Calculated properties

HSE06@PBE predicts that the gallium aluminum nitride Ga₅Al₃N₈ [P3m1] has a calculated width of the largest electronic gap close to E_F of 3.826 eV and a calculated E_gap (HOMO-LUMO) of 3.826 eV.
rigid-ion Morse (force field) gives Ba₆GeO₁₀Si [I-42m] (remark: doubtful: the cell and its end members may not have kept one structure) a mixing enthalpy with respect to I4/mcm Ba₃GeO₅ and I4/mcm Ba₃SiO₅ of 2.150 meV/atom.
MACE-MPA-0 (machine-learned potential) predicts that Heusler MnNi₂Sn [Fm-3m] has a volume per atom of 14.0 A^3/atom. When MnNi2Sn (Fm-3m) is measured, the volume is 13.91 Å³/atom (diffraction).
PBE+D3(BJ) gives BiSbSeTe₂ [R3m] a unit-cell parameter a of 4.244 angstrom, a unit-cell edge length c of 29.51 angstrom, a mass per unit volume of 7.196 g/cm^3, an average nearest-neighbor distance of 3.018 angstrom and a mean interlayer d-spacing of 9.837 angstrom.
PET-OMAD-S (machine-learned potential) predicts that the Pd-Au-Ag compound PdAu₂Ag [P2/m] has a ΔE_f of -0.07 eV atom⁻¹.
r²SCAN+rVV10 gives a neutral O interstitial in TaNbCo6 [P-6m2] (24-atom cell, from the pure elements) a ΔE_f of -1.14 eV.
PBEsol predicts that a neutral vacant Al site (site 2 of 2) in indium gallium aluminum nitride InGaAlN₃ [P3m1] (supercell size: 36 atoms) (remark: doubtful: the moment doesn't fit the electron count, so bands are partly filled on this k-mesh) has a calculated width of the largest electronic gap close to E_F of 0.435 eV and a calculated E_gap (HOMO-LUMO) of 0.000 eV.
RPBE predicts that a B substitutional on C in 3C-silicon carbide [F-43m] (1 in every 16 substituted) (remark: doubtful: it includes the strain energy of another functional's geometry) has a substitution energy E_sub of 2.18 eV.